DFT results

formula, space group, case, expt., functional, remark, volume [Å³/atom]
ScSn2 intermetallic, Cmcm, -, -, r2SCAN meta-GGA, -, 24
Au4BiIn2Sb2Sn3, I-42m, -, -, r²SCAN+SOC, -, 26
rock-salt SeZn, -, (001) in-plane biaxial strain of +1%, unstrained SeZn (F-43m): volume = 22.55 Å³/atom (diffraction), r2SCAN meta-GGA, -, 19
Ti2Si, Immm, -, -, r2SCAN meta-GGA, -, 15
HfPd3Au2 intermetallic, Cmmm, -, -, SevenNet-l3i5 (machine-learned potential), -, 17
CoSn2, I4/mcm, -, volume = 18.42 Å³/atom (diffraction), PET-OMat-S (machine-learned potential), -, 19
BaCa4O5, C2/m, -, -, r2SCAN meta-GGA, -, 15
RbK4CuO2Se, P4/mmm, -, -, GGA-PBEsol, -, 27
B2Ga2P3Sb, R3m, -, -, HSEsol, -, 17
ZrRhPdAu intermetallic, Pmmm, [010] axis strained uniaxially by -1.6%, -, SOGGA, -, 16
LaPrPt4Sc2Zn2, C222, -, -, GGA-PBEsol, -, 20
Ca2Sn3, Immm, -, -, HISS, -, 30
Ti3TaGe2 (titanium tantalum germanide), P2/m, -, -, GGA-PBEsol, -, 16
Br2H5N, Imm2, -, -, HSE06+D3, -, 16
Ba2HfS4, I4/mmm, -, -, GGA-PBEsol, -, 27
CaAuSi (calcium gold silicide), P-6m2, -, -, DFT-LDA, doubtful: it relaxed to a cell whose proportions differ from the given one's by over 8%, 20
Pt2Si, I4/mmm, -1.2% biaxial strain in the (100) plane, unstrained Pt2Si (I4/mmm): volume = 15.49 Å³/atom (diffraction), r2SCAN meta-GGA, -, 15
Ti3Sn intermetallic, Pm-3m, -, -, SevenNet-l3i5 (machine-learned potential), -, 18
Br2OSr2, Ibam, -, -, SevenNet-l3i5+D3(BJ) (machine-learned potential), -, 27
CaCl2-type O2Pt, -, [001] axis strained uniaxially by -1.5%, -, AM05, -, 11
Cd5SSe5Zn, R3, -, -, r2SCAN meta-GGA, -, 27
Al3InPSb3, R3m, -, -, rev-vdW-DF2, -, 29
YPdAuAg intermetallic, I-4m2, -, -, r²SCAN+SOC, -, 19
Sc2NiAl, P4/mmm, -, -, HSE06 hybrid DFT, -, 18